Simulation summary

compound & space group & case & theory & remark & result & expt. \\
\hline
Fe2Co2N & P4/mmm & +1.6% (001) biaxial strain & DFT (PBEsol) & - & magnetization M 1.58 μ_B/atom & - \\
SiS2-type BeCl2 & - & biaxially strained by +3.6% in the (001) plane, cell otherwise fixed & rVV10 & - & directional harmonic mean hole mass ⟨1/mh*⟩⁻¹ 3.165 m₀; E(ε) − E(0) 3.359 meV/atom; mean biaxial stress (tension positive) 0.749 GPa & - \\
Sr2PbTiO6 & P4mm & uniaxial [100] strain of +1% & DFT (PBEsol) & - & lattice constant c 8.951 Å; volumetric mass density 6.248 g/cm³; mean NN distance 2.097 Å; shortest bond length from O to its first coordination sphere 1.749 Å; longest O–X distance (X = first-shell neighbor) 2.105 Å & - \\
Nb3AsP2 & Cm & Cm order with 50% unlike pairs & PET-MAD-S 1.6 (machine-learned potential) & - & energy relative to the Cm ordering with 25% unlike pairs 3.213 meV/atom & - \\
Ag4AsCl & R-3m & - & PET-MAD-S 1.6 (machine-learned potential) & - & K0 42 GPa & - \\
PbSrPt2O6 & P-6m2 & - & DFT (r2SCAN) & - & formation energy -1.20 eV atom⁻¹ & - \\
TiW & Cmmm & -3% uniaxial strain along [010] & DFT (PBE) & - & atomic volume 16.0 A^3/atom & - \\
ZrSn3C4 & P-43m & - & DFT-LDA & - & average electron effective mass 0.39 m₀ & - \\
rhombohedral WS2 & - & - & GFN1-xTB (tight binding) & - & shear modulus (VRH average) 38.52 GPa; Hill Young's modulus EH 95.81 GPa; elastic tensor component C11 207.3 GPa; elastic tensor component C12 39.98 GPa; elastic tensor component C13 15.40 GPa & WS2 (P63/mmc): Young's modulus = 302.4 GPa (monolayer) \\
ordered CdS0.5Te0.5 & P3m1 & +3% (0001) biaxial strain & DFT (r2SCAN) & - & calculated minimum direct band gap 0.577 eV & - \\
Sb2Te3 & - & nanosheet & DFT (PBE) & - & E_vac − E_CBM 4.36 eV & - \\
In4YAl3N8 & Cm & - & PET-MAD-S 1.6 (machine-learned potential) & - & lowest zone-center optical phonon frequency (negative if imaginary) 80.02 cm⁻¹ & - \\
Zn4GeSiO8 & I-4 & +2% uniaxial strain along [110] & HSE03 & - & calculated minimum direct band gap 3.886 eV & - \\
ordered Hf0.5Zr0.5 & P-6m2 & -1% (0001) biaxial strain & SevenNet-l3i5 (machine-learned potential) & - & lowest zone-center optical phonon frequency (negative if imaginary) 60.86 cm⁻¹ & - \\
ordered Hf0.25Zr0.75O2 & I-42m & uniaxial [110] strain of +1% & PET-OMat-S (machine-learned potential) & - & atomic volume 11.5 A^3/atom & - \\
La3Ti2N3O4 & I-4m2 & at 8 GPa & DFT (PBEsol) & - & average electron effective mass 0.40 m₀ & - \\
In2AlGaSSe3 & P3m1 & - & PBE+D3(BJ) & - & formation energy -0.54 eV atom⁻¹ & - \\
KLaHf2O6 & Pmm2 & - & DFT (PBE) & doubtful & directional harmonic mean hole mass ⟨1/mh*⟩⁻¹ 2.086 m₀ & - \\
TaNbO5 & Amm2 & - & DFT (PBEsol) & - & atomic volume 13.7 A^3/atom & - \\
Sn2Ge5Si5 & P1 & +2.25% shear strain between [010] and [001] & mBJ & - & calculated band gap 0.52 eV & - \\
Cu2CdSnO4 & P312 & - & MACE-MPA-0 (machine-learned potential) & - & atomic volume 14.6 A^3/atom & - \\
SbNbC2 & R3m & - & DFT-LDA & - & atomic volume 18.1 A^3/atom & - \\
NiAs-type TiS & - & +1.5% (0001) biaxial strain & PET-OMAD-S (machine-learned potential) & without LO-TO splitting & highest-frequency Γ mode without LO–TO splitting 346 cm⁻¹ & - \\
K2PbSiTe4 & C2/m & - & DFT (r2SCAN) & - & average DOS within approximately ±0.2 eV of the Fermi level 0.442 states/eV per atom & - \\
KLiAu2S2 & Amm2 & -0.8% (001) biaxial strain & PBE+D3(BJ) & - & atomic volume 23.3 A^3/atom & - \\
FeB-type YNi & - & - & DFT (PBEsol) & - & lattice constant a 7.044 Å; cell length b 4.065 Å; lattice constant c 5.402 Å; volumetric mass density 6.338 g/cm³; mean NN distance 2.658 Å & a = 7.12 Å (single crystal, single-crystal rotation and Weissenberg X-ray photographs, on the paper's own axes) \\
NaYbS2 & R-3m & uniaxial [0001] strain of +1% & DFT (PBEsol) & 4f levels left out & calculated band gap 2.17 eV & unstrained NaYbS2 (R-3m): band gap = 2.7 eV (optical absorption) \\
Zr2WTaSi4 & Pm & - & DFT-LDA & - & volumetric mass density 8.773 g/cm³; mean NN distance 2.539 Å; lattice constant a 5.049 Å; cell length b 3.857 Å; lattice constant c 6.416 Å; angle between the a and c axes of the conventional cell 92.21 ° & - \\
La3RuAl2O9 & P4/mmm & - & PET-OMat-S (machine-learned potential) & - & atomic volume 11.6 A^3/atom & - \\
NbSe2 & - & sheet & WC & - & workfunction 5.63 eV & - \\
ordered K0.5Li0.5S & P6_3/mmc & - & DFT (PBEsol) & - & directional harmonic mean hole mass ⟨1/mh*⟩⁻¹ 0.734 m₀ & - \\
Sr2PbTi3O9 & P4/mmm & at 4 GPa & DFT (r2SCAN) & - & lattice constant a 3.895 Å; lattice constant c 11.69 Å; volumetric mass density 6.272 g/cm³; mean NN distance 2.105 Å; shortest bond length from Ti to its first coordination sphere 1.940 Å; longest Ti–X distance (X = first-shell neighbor) 1.965 Å & - \\